When LaZrF7 (space group P21) is calculated with HSE06, the calculated bandgap energy is 8.59 eV.
We ran r2SCAN+D4 on SiHIF<sub>2</sub> (space group P-1) and found that its heat of formation is -1.78 eV per atom.
We ran r2SCAN on Lu<sub>4</sub>Rh<sub>7</sub>Ge<sub>6</sub> (space group Im-3m) and found that its net spin moment is 0.00 μ_B/atom.
When GaVMoO7 (space group P1) is calculated with PBE, the calculated bandgap energy is 2.94 eV.
When Fe (space group Im-3m) (spin polarisation off) is calculated with r2SCAN, the volumetric mass density is 9.14 g/cm^3, the crystal binding energy relative to isolated atoms is 3.61 eV per atom and the density of states at the Fermi level is 2.646 per eV per atom. Experiment gives Fe (Im-3m) a density of 7.9 g/cm³ (99.95% pure) and a cohesive energy of 416.3 kJ/mol (enthalpy of atomization).
We ran r2SCAN+rVV10 on Na2Ni3Se4 (space group Fddd) and found that its calculated bandgap energy is 0.34 eV.
When CoNiGe (space group P6<sub>3</sub>/mmc) is calculated with r2SCAN, the volumetric mass density is 9.07 g/cm^3 and the crystal binding energy relative to isolated atoms is 4.55 eV per atom.
When Co<sub>2</sub>VO<sub>4</sub>(AsO<sub>4</sub>) (space group Amm2) is calculated with r2SCAN+U, the heat of formation is -1.54 eV per atom.
When CsVO<sub>3</sub> (space group Pbcm) is calculated with r2SCAN+U, the volume is 19.4 Å³ per atom. In experiments on it, the volume is 19.11 Å³/atom (diffraction).
We ran PBE on half-Heusler TiIrAs (space group F-43m) and found that its volumetric mass density is 9.99 g/cm^3, its energy above the lowest-energy combination of other phases is -37 meV per atom and its crystal binding energy relative to isolated atoms is 6.02 eV per atom.
We ran r2SCAN+U+rVV10 on Na<sub>3</sub>Mn<sub>2</sub>AuO<sub>6</sub> (space group P-1) and found that its calculated direct band gap is 2.25 eV.
When NaYSF2 (space group P4mm) is calculated with r2SCAN, the heat of formation is -3.18 eV per atom.
When CsCuF<sub>3</sub> (space group I4/mcm) is calculated with r2SCAN+rVV10, the volume is 15.8 Å³ per atom.
We ran r2SCAN on PaNiC2 (space group P4/nmm) and found that its volumetric mass density is 11.22 g/cm^3, its crystal binding energy relative to isolated atoms is 6.90 eV per atom and its density of states at the Fermi level is 0.236 per eV per atom.
When CsTlLuF5 (space group P-1) is calculated with PBE, the volumetric mass density is 6.15 g/cm^3 and the crystal binding energy relative to isolated atoms is 4.73 eV per atom.
When CuTiSnS<sub>4</sub> (space group Imma) is calculated with PBE, the heat of formation is -0.76 eV per atom.
We ran HSE06 on TiO<sub>2</sub> (space group Imma) and found that its heat of formation is -3.16 eV per atom. Experiment gives TiO2 (rutile, P42/mnm) a formation enthalpy of -944 kJ/mol (298 K).
We ran r2SCAN on NaSiBO4 (space group P63) and found that its electronic part of the relative permittivity at the r²SCAN level is 2.54.
We ran r2SCAN on LiBaMg (space group P4<sub>1</sub>22) and found that its energy above the lowest-energy combination of other phases is 21 meV per atom.
We ran r2SCAN+rVV10 on CsTlP<sub>2</sub>S<sub>6</sub> (space group C2) and found that its net spin moment is 0.00 μ_B/atom.
When CsNdZnSe<sub>3</sub> (space group Cmcm) is calculated with PBE (remark: 4f levels left out), the calculated direct band gap is 1.98 eV.
We ran PBE on ScS<sub>2</sub> (space group Pa-3) and found that its calculated direct band gap is 0.26 eV.
We ran HSE06 on BaTa<sub>2</sub>O<sub>6</sub> (space group P4/mmm) and found that its calculated direct band gap is 4.01 eV. In experiments on BaTa2O6 (tetragonal, P4/mbm), the band gap is 3.8 eV.
We ran r2SCAN on K<sub>2</sub>PdC<sub>2</sub> (space group P6<sub>3</sub>/mmc) and found that its K<sub>0</sub> is 38 GPa.